DFT results

DFT (PBE) run on L10 AuCu [P4/mmm], (1 1 0) surface, d_slab = 4.0 Å finished: E_vac − EF = 5.2 eV
DFT (PBE) run on AgAlSSe [Cc] finished: formation energy = -0.7 eV/atom
DFT (PBEsol) run on ordered Ga0.25Al0.75N [P-43m], C substituting for N (C_N), site fraction 1/16 finished: theoretical largest energy gap near the Fermi level = 2.527 eV, theoretical highest occupied to lowest unoccupied eigenvalue gap = 0.000 eV; vs measured: Ga0.25Al0.75N (alloy, wurtzite, P63mc): band gap 5.25 eV (film, 300 K, deep-UV photoluminescence)
DFT (PBE) run on MoTe2, Sb substituting for Te (Sb_Te) in a sheet, with 4.17% antimony (remark: doubtful) finished: E_vac − EF = 4.8 eV
DFT (PBEsol) run on HfTiN [Cmmm] finished: incompressibility = 212 GPa
PBE+D3 run on beta-InSe [P63/mmc], neutral In vacancy, 32-atom cell (remark: doubtful) finished: total spin magnetic moment of the cell = 0.426 μ_B, largest on-site spin moment = 0.045 μ_B
DFT (r2SCAN) run on GeSi7 [I-42m], neutral Si vacancy (site 1 of 3), 32-atom cell, Ge-rich finished: formation enthalpy = 3.9 eV
hybrid DFT (HSE06) run on wurtzite InSb, (10-10) surface, d_slab = 11.9 Å finished: ionization potential (IP) = 4.9 eV; vs measured: InSb (F-43m): ionisation energy 4.77 eV
RPBE run on ordered Ge0.5Si0.5O2 [C222_1], (1 1 0) surface, d_slab = 15.2 Å finished: ionization potential (IP) = 7.8 eV
DFT (PBEsol) run on ordered Zr0.5Ti0.5Ge [Amm2], (0 1 0) surface, d_slab = 3.9 Å (remark: doubtful: it includes the strain energy of another functional's geometry) finished: surface energy σ = 1.9 J/m^2
DFT (r2SCAN) run on ScTlS2 [P6_3/mmc], (11-20) surface, d_slab = 9.5 Å finished: ionization potential (IP) = 4.4 eV
PW91 run on Ta2Si [I4/mcm], (101) surface, 9.7 Å film finished: mean density of states in a window of roughly ±0.2 eV centred on EF = 0.825 states/eV per atom